* AgAlS2 (Amm2), on the lattice of AgAlSe2: HSE06 (remark: doubtful: a control may not isolate what it is meant to, or may not be quite as described) calculated energy band gap 1.51 eV [measured: unstrained AgAlS2 (chalcopyrite, I-42d): band gap 3.13 eV]
* Mg4AuCu2Ga intermetallic (R-3m): GGA-PBEsol calculated energy band gap 0.00 eV
* Fe3Ga intermetallic (Immm): GGA-PBEsol calculated energy band gap 0.00 eV
* U2Zr intermetallic (P6/mmm): rMS-RPBEl calculated energy band gap 0.00 eV
* Ta2Cr3C2N3 (P3m1), -2.25% biaxial strain in the (0001) plane: SCAN+rVV10 calculated energy band gap 0.00 eV
* LaAlP2O6 (R-3m): HSE06 calculated energy band gap 4.32 eV
* Mg4SeSTe2 (C2): evGW@r2SCAN calculated energy band gap 4.27 eV
* Sb2PTe3 (Cm): HSE12 calculated energy band gap 0.00 eV
* SrPdIn intermetallic (P-62m): HSE06 calculated energy band gap 0.00 eV
* CaPtPd2 intermetallic (P4/mmm): r²SCAN calculated energy band gap 0.00 eV
* SrMg2Ag4 intermetallic (I4/mmm), +3% [110] uniaxial strain, lateral dimensions fixed: LDA calculated energy band gap 0.00 eV
* Fr2NiF6 (Fm-3m), +1.5% biaxial strain in the (001) plane, other dimensions held: DSH calculated energy band gap 8.32 eV
* AgAuCu3In intermetallic (P-3m1), P-3m1 ordering, 0% unlike pairs: OFR2 calculated energy band gap 0.00 eV
* Ag2B2SSe3 (C2), C2 ordering, 50% unlike pairs: DD-r2SCANH calculated energy band gap 2.72 eV
* Ni7Co intermetallic (R-3m), constrained to the Fe7Co lattice: r²SCAN calculated energy band gap 0.00 eV
* Hf4ZrAg5 intermetallic (P4/mmm): HSE12s calculated energy band gap 0.00 eV
* Ti2Sb2TeSe (Imm2), at 1 GPa: GGA-PBEsol calculated energy band gap 0.00 eV
* Cs2LiTiCl6 (P-3m1): r²SCAN calculated energy band gap 0.61 eV
* Au2Ag3 intermetallic (R-3m): LDA calculated energy band gap 0.00 eV
* Ni6Ag2Sn4BiSb (P1): r²SCAN calculated energy band gap 0.00 eV
* NaBiS2 (sodium bismuth sulfide) (R3m), R3m ordering, 55% unlike pairs: HSE06 calculated energy band gap 2.27 eV [measured: NaBiS2 (alloy, Fm-3m): band gap 1.4 eV (nanostructure, optical absorption)]
* wurtzite CuH: PBEsol+D3 calculated energy band gap 0.55 eV
* ZnAl2SnO6 (R3): DD-r2SCANH calculated energy band gap 5.78 eV
* Sr3Sn2GeF18 (R32): HSE06 calculated energy band gap 7.96 eV